{"compound": "Lu₄N₂TeSSe", "space_group": "#8", "method": "rev-vdW-DF2", "remark": "doubtful: it includes the strain energy of another functional's geometry", "energy of mixing from Lu4N2S2Se and Lu4N2Te2Se in the C2/m structure [meV/atom]": 22.08}
{"compound": "CaMgSe₂", "space_group": "#123", "system": "under biaxial strain of -1.5% in the (100) plane", "method": "HSE06", "calculated band gap [eV]": 2.10}
{"compound": "zinc-blende ZnS", "space_group": "F-43m", "method": "DD-PBE0", "calculated smallest direct gap [eV]": 3.393, "expt.": "band gap 3.8 eV (cubic, single crystal)"}
{"compound": "Mg3Zn2Se5", "space_group": "I-4m2", "system": "+2% uniaxial strain along [110]", "method": "PBEsol", "calculated band gap [eV]": 1.80}
{"compound": "YBiO2I2", "space_group": "P4mm", "method": "HSE06+D3(BJ)", "mean electron effective mass [m_e]": 0.25}
{"compound": "AgBiF₄", "space_group": "#141", "system": "under biaxial strain of +1.6% in the (001) plane", "method": "PET-MAD-S 1.6 (machine-learned potential)", "energy relative to the unstrained cell [meV/atom]": 3.000, "mean in-plane stress, positive in tension [GPa]": 1.962}
{"compound": "NbIrAl2", "space_group": "P4/mmm", "method": "r2SCAN", "volume [Å³/atom]": 15.0}
{"compound": "CdSb₂PbO₆", "space_group": "#146", "method": "r2SCAN+rVV10", "hole mass (harmonic mean over directions) [m_e]": 3.145}
{"compound": "YVB₄", "space_group": "#191", "method": "LDA", "formation energy [eV/atom]": -0.75}
{"compound": "scheelite-type LuVO₄", "method": "SevenNet-0 (machine-learned potential)", "volume [Å³/atom]": 11.6, "expt.": "LuVO4 (I41/amd): volume 12.80 Å³/atom (298 K, diffraction)"}
{"compound": "hexagonal GaN", "method": "LDA", "volume [Å³/atom]": 11.2, "expt.": "volume 11.52 Å³/atom (diffraction)"}
{"compound": "InSnSb", "space_group": "#156", "system": "ε_[0001] = -1.5%, uniaxial", "method": "HSEsol+SOC", "remark": "doubtful", "mean Fermi velocity [10⁵ m/s]": 10.03}